We ran r2SCAN meta-GGA on rhombohedral ZnZrO3 (zinc zirconate) (#161) (remark: without LO-TO splitting) and found that its top zone-centre optical mode is 737 cm^-1.
We ran DFT (PBEsol) on 4H-germanium (remark: without LO-TO splitting) and found that its top zone-centre optical mode is 283 cm^-1. Measurements on Ge (Fd-3m) find a highest zone-centre phonon of 301 cm⁻¹ (Raman spectroscopy).
We ran HSE06 hybrid DFT on triclinic ordered Mg0.5Zn0.5SiSb1.5P0.5 (#1) (-0.8% uniaxial strain along [001]) (remark: without LO-TO splitting) and found that its top zone-centre optical mode is 448 cm^-1.
We ran SOGGA on Rb4HClBr2 (P2/m) (remark: without LO-TO splitting) and found that its top zone-centre optical mode is 448 cm^-1.
When rhombohedral H1 P1 Sr1 (#160) is calculated with PBEsol+D3 (remark: without LO-TO splitting), the top zone-centre optical mode is 2069 cm^-1.
When orthorhombic ordered Mg0.5Zn0.5Te (#26) is calculated with r2SCAN meta-GGA (remark: without LO-TO splitting), the top zone-centre optical mode is 260 cm^-1.
When orthorhombic ordered Ga0.75Al0.25P0.25As0.75 (#38) (+0.75% biaxial strain in the (001) plane) is calculated with PET-OMAD-S+D3(BJ) (machine-learned potential) (remark: without LO-TO splitting), the top zone-centre optical mode is 376 cm^-1.
We ran DFT (PBEsol) on ZnSbP (I212121) (remark: without LO-TO splitting) and found that its top zone-centre optical mode is 345 cm^-1.
We ran DFT (PBEsol) on Tl2HgTe2 (P21/m) (remark: without LO-TO splitting) and found that its top zone-centre optical mode is 109 cm^-1.
When cubic ordered Mg0.75Zn0.25O (#221) (at 15 GPa) is calculated with DFT (PBEsol) (remark: without LO-TO splitting), the top zone-centre optical mode is 576 cm^-1.
When tetragonal Al2 Cu1 Pd1 (#123) is calculated with MACE-MPA-0 (machine-learned potential) (remark: without LO-TO splitting), the top zone-centre optical mode is 291 cm^-1.
When Hf2Pt2GeSn (R3m) is calculated with r2SCAN+D3(BJ)-ATM (remark: without LO-TO splitting), the top zone-centre optical mode is 193 cm^-1.
We ran r2SCAN meta-GGA on CoNiZn2 (P4/mmm) (remark: without LO-TO splitting) and found that its top zone-centre optical mode is 291 cm^-1.
We ran DFT (PBEsol) on orthorhombic BaZrF6 (barium fluorozirconate) (#67) (remark: without LO-TO splitting) and found that its top zone-centre optical mode is 549 cm^-1.
When monoclinic ordered Ge0.625Si0.375 (#6) (+1.2% biaxial strain in the (001) plane) is calculated with DFT (PBEsol) (remark: without LO-TO splitting), the top zone-centre optical mode is 394 cm^-1.
When CaYCuAg (F-43m) is calculated with HSE06 hybrid DFT (remark: without LO-TO splitting), the top zone-centre optical mode is 198 cm^-1.